First-principles data

Fe2PO5 (space group Imma) | PBEsol+U | electronic DOS in a window of about ±0.4 eV centered on the Fermi energy: 0.110 states/eV per atom | maximum local spin moment: 4.039 μ_B [lab value: Fe2PO5 (Pnma): ordered moment 4.22 μB (for Fe, the larger of two iron sites, at 12.1 K)]
ZrSi7C4Ge4 (space group P3m1) | GGA-PBE | electronic DOS in a window of about ±0.4 eV centered on the Fermi energy: 0.342 states/eV per atom
NbW3S8 (space group Pmm2), +2.4% uniaxial strain along [001], other dimensions held | GGA-PBE | electronic DOS in a window of about ±0.4 eV centered on the Fermi energy: 0.223 states/eV per atom
Mn3InC (space group Pm-3m), spin polarization neglected | PW91 | electronic DOS in a window of about ±0.4 eV centered on the Fermi energy: 1.646 states/eV per atom